{"compound": "orthorhombic CsNdTe3Zn", "space_group": "Cmcm, no. 63", "method": "r2SCAN", "cell volume per atom [Å³/atom]": 38.6, "expt.": "volume = 36.83 Å³/atom (153 K, diffraction)"}
{"compound": "Cu2HgSiS4", "space_group": "Pmn21", "method": "r2SCAN", "bulk elastic modulus [GPa]": 79}
{"compound": "(21-30)-oriented hexagonal Co3Nb2V surface", "space_group": "P6_3/mmc, no. 194", "method": "r2SCAN", "work function Φ [eV]": 4.23}
{"compound": "monoclinic K2O4Zn3", "space_group": "C2/c, no. 15", "method": "HSE06 with spin-orbit coupling where it matters, at 300 K", "electron density-of-states effective mass (HSE06) [m_e]": 0.35}
{"compound": "Zr5Al3", "space_group": "I4/mcm", "method": "r²SCAN, for the best-conducting or the mean polarisation", "remark": "above a zero of ε1 at 2.06 eV that is too damped to count", "ħω_p of the lowest plasmon (most conductive polarisation or polarisation average) [eV]": 16.11}
{"compound": "orthorhombic BiInSr", "space_group": "Pnma, no. 62", "method": "r2SCAN", "width of the photon-energy interval showing hyperbolic behaviour [eV]": 0.00, "CIELAB chroma": 3, "L*": 75, "a* (+ red, − green)": -3, "CIELAB yellow-blue coordinate b*": -1, "flat-surface solar absorptance [%]": 55}
{"compound": "hexagonal C3GaZr4", "space_group": "P6_3/mmc, no. 194", "method": "r2SCAN", "formation energy per atom [eV atom⁻¹]": -0.94}
{"compound": "trigonal N2SeTh2", "space_group": "P-3m1, no. 164", "method": "r2SCAN", "cell volume per atom [Å³/atom]": 20.3}
{"compound": "rhombohedral C4Nb3Zr", "space_group": "R-3m, no. 166", "method": "phonons alone in r²SCAN, at 300 K", "electron MFP at 300 K (r²SCAN, incl. SOC correction if any) [nm]": 3.4, "phonon contribution to the electrical resistivity at 300 K [μΩ-cm]": 35.01}
{"compound": "(0001)-oriented D019 Fe3Sn surface", "space_group": "P6_3/mmc, no. 194", "method": "r2SCAN", "work function Φ [eV]": 4.53}
{"compound": "orthorhombic In3O5Rb", "space_group": "Pnma, no. 62", "method": "r²SCANh", "magnetic moment per atom [μB/atom]": 0.00}
{"compound": "orthorhombic RhSi", "space_group": "Pnma, no. 62", "method": "phonons alone in r²SCAN, at 300 K", "electron MFP at 300 K (r²SCAN, incl. SOC correction if any) [nm]": 6.3, "phonon contribution to the electrical resistivity at 300 K at the r2SCAN level, with any spin-orbit coupling (SOC) correction included [μΩ-cm]": 50.50}
{"compound": "orthorhombic BaS2Zn", "space_group": "Pnma, no. 62", "method": "HSE06", "theoretical band-gap energy [eV]": 2.79}
{"compound": "tetragonal BCu2GaS4", "space_group": "I-4, no. 82", "method": "r2SCAN", "mass per unit volume [g/cm3]": 4.29, "decomposition energy ΔE_d (compound minus competing phases) [meV per atom]": 9, "cohesive energy [eV atom⁻¹]": 4.15}
{"compound": "tetragonal I5InSn2", "space_group": "I4/mcm, no. 140", "method": "r²SCAN+rVV10", "bulk elastic modulus [GPa]": 16}
{"compound": "PbPr2Se4", "space_group": "I-42d", "system": "(100) surface", "method": "r2SCAN", "remark": "may be polar", "surface energy [J/m^2]": 0.63}